Computed values

formula	symmetry	case	theory	result	observed
SnBi4S7 (tin bismuth sulfide)	P-3m1	under uniaxial strain of +2.4% in the [11-20] direction	vdW-DF2	strain energy Es 3.130 meV/atom; stress along the uniaxial loading direction (positive for tension) 1.455 GPa	-
B4PAs2Sb	R3m	ε_biax = +1% in the (11-20) plane, all other strains zero	HSE06 hybrid DFT	softest optical mode frequency at q = 0 (negative if unstable) 95.55 1/cm	-
AgCu2AsSe4	I-42m	-	MACE-MPA-0 (machine-learned potential)	Hill shear modulus 14.13 GPa; modulus of elasticity (Hill average) 38.77 GPa; c11 65.98 GPa; c12 47.92 GPa; c13 42.99 GPa; c33 57.66 GPa	-
AlB2-type MgB2	P6/mmm	-	GGA-PBEsol	cell volume per atom 9.5 Å³/atom	volume 9.68 Å³/atom (diffraction)
La4Te3SeS3	C2	-	r2SCAN meta-GGA	cell volume per atom 33.2 Å³/atom	-
Ge4Si	C2/m	-	GGA-PBEsol	cell volume per atom 22.2 Å³/atom	-
TaPd intermetallic	P4/nmm	-	GGA-PBEsol	phonon resistivity ρph perpendicular to c at room temperature 13.12 μΩ-cm; 300 K lattice-scattering resistivity along c 24.64 μΩ-cm; λep 0.382; 300 K electron mean free path 8.508 nm	-
BaAg3Ga intermetallic	I4mm	-	PET-OMat-S (machine-learned potential)	softest optical mode frequency at q = 0 (negative if unstable) 29.46 1/cm	-
Ag2ZnSiO4	I-42m	-	N12	calculated direct gap Eg,dir 1.123 eV	-
Cs2Na3LiBiAs	Pm	-	HSE06 hybrid DFT	cell volume per atom 35.9 Å³/atom	-
Zr2ReRh intermetallic	P4/mmm	at the lattice parameters of Zr2FeRh	PBEsol+SOC	density of electronic states g(E) within roughly 0.2 eV on either side of the Fermi level 0.311 states/eV per atom	-
TiNbCo2NiAl	C2/m	-	SevenNet-l3i5 (machine-learned potential)	maximum zone-centre vibrational frequency of the computational cell 376.1 1/cm	-